DFT results

RPBE gives the GdNi7O12 (110) surface (space group Im-3) an energy of hydrogen adsorption with the revised Perdew–Burke–Ernzerhof (RPBE) functional of -1.51 eV, an energy of chlorine adsorption with the revised Perdew–Burke–Ernzerhof (RPBE) functional of -0.03 eV and a DFT-RPBE ΔΔE_ads(H − Cl) of -1.48 eV. DFT (r2SCAN) predicts that the ScCu14Al (100) surface (space group Amm2) has a r2SCAN energy change on adsorption of NH3 without dissociation of -1.28 eV. hybrid DFT (HSE06) predicts that Cu2Ga2GeSiS8 (space group C2) has a computed electronic band gap of 2.97 eV. hybrid DFT (HSE06) gives GaTaO3 (space group R3m) a V/N of 12.8 A^3/atom. r2SCAN+rVV10 predicts that Ac3TlO (space group Pm-3m) has a formation energy of -1.38 eV/atom. DFT (r2SCAN) gives SrRh3O6 (space group C2/m) a shear modulus of elasticity of 52 GPa and a Young's modulus of 135 GPa. DFT (r2SCAN) predicts that the PtIn16Sb15 (100) surface (space group I-4m2) has a r2SCAN energy change on adsorption of CH4 without dissociation of -0.14 eV. DFT (r2SCAN) gives Nb2Co2Sn (space group P4/mbm) a shear modulus of elasticity of 69 GPa and a Young's modulus of 184 GPa. DFT (r2SCAN) gives a neutral oxygen vacancy in Y2CuScO6 (space group P-1) (O-rich) an energy of formation of 2.19 eV. HSEsol predicts that AgCd26Se26At (space group Cm) has a formation energy of -0.69 eV/atom. r2SCAN+rVV10 gives Ti2Ga2N (space group P-3m1) a net magnetization of 0.00 μB/atom. r2SCAN+U gives lanthanum chromite (space group Pnma) a maximum atomic magnetic moment μ_max of 2.37 μ_B, a μ_0M of 0.00 T and a ferromagnetic stabilization energy relative to the lowest competing magnetic order of -63 meV per magnetic atom. When it is measured, the ordered moment is 2.8 μB (powder, for Cr, neutron diffraction). DFT (r2SCAN) gives the ScNiGa2 (021) surface (space group Cmcm) (spin polarization neglected) an electron work function of 3.93 eV. DFT (r2SCAN) predicts that BaSrTiO4 (space group P4/nmm) has a theoretical density of 5.53 g cm⁻³, an energy above the lowest-energy combination of other phases of 12 meV per atom and a cohesive energy per atom of 6.14 eV/atom. r2SCAN+U predicts that VP2O7 (space group P-1) has a formation energy of -2.46 eV/atom. DFT (r2SCAN) predicts that Ba5Cr2O7 (space group Immm) has a formation energy of -2.59 eV/atom. DFT (r2SCAN) predicts that CaLaAlHfO6 (space group P2_1) has a theoretical density of 6.69 g cm⁻³, an energy above the lowest-energy combination of other phases of 40 meV per atom and a cohesive energy per atom of 6.90 eV/atom. r2SCAN+U+rVV10 predicts that K4W3Mo3O20 (space group P2_1/m) has a K_0 of 34 GPa. DFT (r2SCAN) predicts that RhIrCu2B2 (space group Cc) (slab: large) (remark: −0.59 eV and −0.93 eV on other faces) has a r²SCAN adsorption energy of H2O of -0.67 eV. DFT (r2SCAN) predicts that NiSi3P4 (space group I-42m) has a V/N of 17.3 A^3/atom. In the lab, it shows a volume of 17.22 Å³/atom (diffraction). DFT (r2SCAN) gives the (11-20) surface of PbB2O4 (space group R3c) a γ_surf of 0.50 J/m². hybrid DFT (HSE06) predicts that Tl4MnRu3O14 (space group R-3m) has a computed electronic band gap of 0.78 eV. r2SCAN+rVV10 gives Ag2CdGeS4 (space group Pc) a formation energy of -0.43 eV/atom. r2SCAN+rVV10 gives a neutral tellurium vacancy in KAc2AsTe2 (space group P-3m1) a total magnetic moment change ΔM upon vacancy formation of 0.00 μ_B. r2SCANh gives Pb2ThHfS6 (space group P21/c) a computed electronic band gap of 2.51 eV. DFT (r2SCAN) predicts that Hf2TiO6 (space group C2/m) has a formation energy of -3.60 eV/atom. r2SCAN+D4 gives Sb2As2OSe2S3 (space group P2_1) a shear modulus of elasticity of 12 GPa and a Young's modulus of 30 GPa. hybrid DFT (HSE06) gives AlTi4Ge2AsO16 (space group Pmma) a computed electronic band gap of 2.91 eV. hybrid DFT (HSE06) predicts that Ca6Cd2As2S5 (space group R-3m) has a computed smallest direct band-gap energy E_g,dir of 1.46 eV. r2SCAN+rVV10 predicts that a neutral silver vacancy in PrAg3Se3 (space group P-31m) (remark: 4f moments left out) has a total magnetic moment change ΔM upon vacancy formation of 0.00 μ_B. DFT (r2SCAN) gives TaRu2 (space group P63/mmc) a V/N of 15.0 A^3/atom. r2SCAN+rVV10 predicts that Ga5SbAs4 (space group P2_1) has a net magnetization of 0.00 μB/atom.